Computed values

| compound | space group | case | functional | remark | result | experiment |
|---|---|---|---|---|---|---|
| KAg2AsO4 | I-42m, tetragonal | - | r2SCAN+rVV10 | - | mean atomic volume 15 Å³ per atom | volume = 15.42 Å³/atom (293 K, diffraction) |
| MoTe (31-40) surface | P63/m, hexagonal | - | PBEsol | - | vacuum work function 4.9 eV | - |
| Mg2CoTa2O8 | C2/c | - | r2SCAN+U | the magnetic order is undecided | maximum atomic magnetic moment μ_max 2.62 μB; magnetisation μ0M 0.24 T; energy of the lowest non-ferromagnetic order relative to the ferromagnetic state 0.0 meV per magnetic atom | - |
| ordered Mg0.5Cd0.5Te | I-42d, tetragonal | - | r2SCAN+rVV10 | - | compression modulus 40 GPa | - |
| MgGeO3 ilmenite | - | - | r2SCAN | - | net magnetic moment μ 0.0 μB per atom | - |
| YRhGa | Pnma | - | r2SCAN | - | compression modulus 118 GPa | - |
| ordered AlSb0.5As0.5 | I-42d, tetragonal | - | HSE06 with spin-orbit coupling | - | overall uniaxial spin fraction at the valence band maximum in HSE06 51 %; CBM spin splitting (HSE06) 0.000 meV; HSE06 linear spin-splitting constant α_CBM 0.01 eV Å; HSE06 Rashba fraction of the CBM spin texture 0.00 %; ΔE_valley (VBM, HSE06) 0.000 meV; Eg^dir − Eg (HSE06+SOC) 0.00 eV | - |
| CuV16Si7O56 | R-3, rhombohedral | - | r2SCAN | - | formation energy per atom -2.5 eV atom⁻¹ | - |
| Hg2Cd2ZnSe5 | C2 | - | HSE06 | - | calculated direct band gap 0.90 eV | - |
| Hf2MoIn | Fm-3m | - | r2SCAN | - | shear modulus 43 GPa; tensile modulus 118 GPa | - |
| chalcopyrite CuAlS2 | I-42d | - | derived from a search for surface states (r2SCAN) | may differ on a face or cut of like energy | fraction of the bulk semilocal band gap retained at the surface 93 % | - |
| Na3Fe5O9 | C2/c, monoclinic | - | r2SCAN+U+rVV10 | - | compression modulus 97 GPa | - |
| LiPd7 | Fm-3m | - | r2SCAN | - | mean atomic volume 15 Å³ per atom | - |
| Tb2SbSe | Pmmn, orthorhombic | - | r2SCAN+rVV10 | - | mean atomic volume 27 Å³ per atom | - |
| KAsO3 | P212121, orthorhombic | - | r2SCAN | - | formation energy per atom -1.7 eV atom⁻¹ | - |
| Bi6O8S | R-3 | (10-14) surface | r2SCAN | - | E_surf 0.3 J/m² | - |
| BaLaCuTe3 | Cmcm, orthorhombic | - | r2SCAN | - | net magnetic moment μ 0.0 μB per atom | - |
| Mn13Ge2 | P-1, triclinic | - | r2SCAN+rVV10 | - | maximum atomic magnetic moment μ_max 3.74 μB; magnetisation μ0M 0.00 T; Fermi-level spin polarization magnitude 0.00 % | - |
| Sr2LaPt | P4/nmm | - | revTPSS | - | net magnetic moment μ 0.0 μB per atom | - |
| Rb2NaZn2H5C4O14 | P21/c | - | r2SCAN | - | optical dielectric constant calculated with r2SCAN 2.51 | - |
| Fe19Si12O48 (1-10) surface | P-1, triclinic | on: anion, u: Fe 1.5 | r2SCAN+U with 1.5 eV on Fe | - | adsorption energy of atomic hydrogen on a surface anion -1.08 eV | - |
| FePt2 | I4/mmm, tetragonal | - | r2SCAN | - | minimum swap energy ΔE_swap over pairs of unlike atoms 0.48 eV | - |
| Zr4C3 | C2/m, monoclinic | dilute Pb impurity | r2SCAN | - | solution enthalpy ΔH_sol of lead 3.33 eV; solution enthalpy ΔH_sol of Pb at the solid solubility limit 4.28 eV; V(cell with one Pb solute) − V(pristine cell) 26.0 Å³ | - |
| Zr2TiN3 | Immm, orthorhombic | dilute Si impurity | r2SCAN | - | E_sol(Si_N) 2.98 eV; N-site substitutional solution enthalpy of Si at solute saturation 3.95 eV; ΔV per Si-for-N substitution 13.7 Å³ | - |
| Mn3Co4Ge (001) surface | I4/mmm, tetragonal | - | RPBE | - | H adsorption energy (RPBE) -0.46 eV; OH adsorption energy using the revised PBE functional of Hammer, Hansen and Nørskov -0.36 eV; relative adsorption energy Ead(H) − Ead(OH) at the RPBE level -0.09 eV | - |
| NiZnAl4 (114) surface | I4/mcm, tetragonal | no spin | r2SCAN | - | E_surf 1.3 J/m² | - |
| Hf2Al4C5 | R-3m, rhombohedral | - | PBEsol | - | net magnetic moment μ 0.0 μB per atom | - |
| Y6InSi2 (110) surface | Immm, orthorhombic | - | r2SCAN | - | E_surf 1.1 J/m² | - |
| Bi2(SeO3)2(SeO4) | C2/c | Sn on Bi's site | r2SCAN, against HSE06's band edges | - | defect donor level below the conduction band edge 2.56 eV; acceptor level position above Ev 2.43 eV; energy separation between the deepest defect level and the nearest band edge 2.43 eV | - |
| Cu15Ga4Ge | P4/mmm, tetragonal | - | r2SCAN | - | net magnetic moment μ 0.0 μB per atom | - |
| alpha-B6O | - | - | HSE06 | - | calculated bandgap energy 2.8 eV | - |
| wurtzite-derived Mg2SbN3 | - | - | evGW0 from r2SCAN | - | evGW0 direct band gap 3.31 eV | - |